Compound & Space group & Case & measured & Functional & Result \\
\hline
ZrNi$_{2}$Si$_{2}$ & I4/mmm & -0.75% [001] uniaxial strain & unstrained ZrNi2Si2 (I4/mmm): volume = 13.61 Å³/atom (diffraction) & HSE06 & atomic volume 13 Å^3/atom \\
Ba$_{3}$PtO$_{4}$ & I4/mmm & +1% isotropic strain within the (001) plane & - & PET-OMat-S+D3(BJ) (machine-learned potential) & E$_{strain}$ 3.317 meV atom⁻¹; ⟨σ$_{∥}$⟩ (tension positive) 2.835 GPa \\